{"compound": "HfNbCN (11-20)", "space_group": "R3m", "system": "9.6 Å thick", "method": "r²SCAN", "vacuum work function [eV]": 3.27}
{"compound": "MoPtNi", "space_group": "Imm2", "system": "(100) surface, 5.4 Å film", "method": "PBE", "vacuum work function [eV]": 4.51}
{"compound": "NbAsP", "space_group": "C2/m", "system": "(100) surface, 16.1 Å film", "method": "PBEsol", "vacuum work function [eV]": 4.73}
{"compound": "orthorhombic RuB2 (100)", "system": "8.6 Å thick", "method": "PBEsol", "vacuum work function [eV]": 5.11}
{"compound": "LuReNiAl (110)", "space_group": "F-43m", "system": "6.7 Å thick", "method": "PBEsol", "vacuum work function [eV]": 3.91}
{"compound": "TiMo (100)", "space_group": "Cmmm", "system": "7.9 Å thick", "method": "LDA", "vacuum work function [eV]": 3.89}
{"compound": "TaNb2C3 (010)", "space_group": "Immm", "system": "9.0 Å thick", "method": "PBE", "vacuum work function [eV]": 3.52}
{"compound": "LuOs2Si2 (100)", "space_group": "I4/mmm", "system": "6.2 Å thick", "method": "PBE", "vacuum work function [eV]": 4.38}
{"compound": "RuCoSi2 (100)", "space_group": "P2_1", "system": "13.7 Å thick", "method": "PBE", "vacuum work function [eV]": 4.51}
{"compound": "TiNiSi4 (11-20)", "space_group": "R-3m", "system": "3.6 Å thick", "method": "PBEsol", "vacuum work function [eV]": 4.32}
{"compound": "RuRhAl2", "space_group": "P4/mmm", "system": "(110) surface, 4.2 Å film", "method": "PW91", "vacuum work function [eV]": 4.77}
{"compound": "Ta2NbC3", "space_group": "Immm", "system": "(001) surface, 14.3 Å film", "method": "PBEsol", "vacuum work function [eV]": 4.32}
{"compound": "PtSn4", "space_group": "Ccce", "system": "(001) surface, 9.6 Å film", "method": "PBEsol", "vacuum work function [eV]": 4.43, "expt.": "PtSn4 (orthorhombic PtSn4, Ccce): work function = 4.7 eV (film, (010) face, photoemission secondary electron cut-off)"}
{"compound": "IrO2", "system": "(100) slab, thickness ~11 Å, S replacing the outermost O atoms", "method": "PBEsol", "vacuum work function [eV]": 5.40}
{"compound": "marcasite-type RuSb2 (100)", "system": "6.0 Å thick", "method": "revTPSS", "vacuum work function [eV]": 4.47}
{"compound": "OsSbS (001)", "space_group": "P2_1/c", "system": "11.6 Å thick", "method": "PBEsol", "vacuum work function [eV]": 4.64}
{"compound": "GeBiTe2 (110)", "space_group": "P2/m", "system": "12.3 Å thick", "method": "PBE", "vacuum work function [eV]": 4.04}
{"compound": "FeB4", "space_group": "Pnnm", "system": "(001) surface, 9.0 Å film", "method": "r²SCAN", "remark": "doubtful", "vacuum work function [eV]": 5.45}
{"compound": "Mg4Ni3 (110)", "space_group": "C2/m", "system": "11.4 Å thick", "method": "AM05", "vacuum work function [eV]": 3.09}
{"compound": "NiAs-type MnSb (10-10)", "system": "14.2 Å thick", "method": "PBE", "vacuum work function [eV]": 4.57}
{"compound": "VNbO4 (100)", "space_group": "Imm2", "system": "5.9 Å thick", "method": "PBEsol", "vacuum work function [eV]": 4.19}
{"compound": "6R-CaSi2 (11-20)", "system": "3.9 Å thick", "method": "r2SCAN+rVV10", "vacuum work function [eV]": 3.68}
{"compound": "HfZrSi2", "space_group": "P21/m", "system": "(100) surface, 10.6 Å film", "method": "PBE", "vacuum work function [eV]": 3.60}
{"compound": "Fe3Ni4 (001)", "space_group": "C2/m", "system": "5.8 Å thick", "method": "PBE", "vacuum work function [eV]": 4.60}
{"compound": "Ti2Mo2CN (100)", "space_group": "I-4m2", "system": "4.2 Å thick", "method": "vdW-DF-C09", "vacuum work function [eV]": 3.59}
{"compound": "TiSi (010)", "space_group": "Cmmm", "system": "6.2 Å thick", "method": "PBEsol", "vacuum work function [eV]": 3.65}
{"compound": "ZrTa2 (100)", "space_group": "I4/mmm", "system": "5.0 Å thick", "method": "PBEsol", "vacuum work function [eV]": 3.64}
{"compound": "orthorhombic NiGe (100)", "space_group": "Pnma", "system": "5.3 Å thick", "method": "WC", "vacuum work function [eV]": 4.46}
{"compound": "WReSe4", "space_group": "Cm", "system": "freestanding sheet, 2 layers thick", "method": "PBE+D3(BJ)", "vacuum work function [eV]": 4.08}
{"compound": "PtNiCuAl3", "space_group": "P4mm", "system": "(110) surface, 4.2 Å film", "method": "PBEsol", "vacuum work function [eV]": 4.85}
{"compound": "PdTe2", "system": "(10-10) slab, slab thickness of about 11 Å", "method": "r²SCAN", "vacuum work function [eV]": 4.94}
{"compound": "LaY (11-20)", "space_group": "R3m", "system": "3.7 Å thick", "method": "rev-vdW-DF2", "vacuum work function [eV]": 2.86}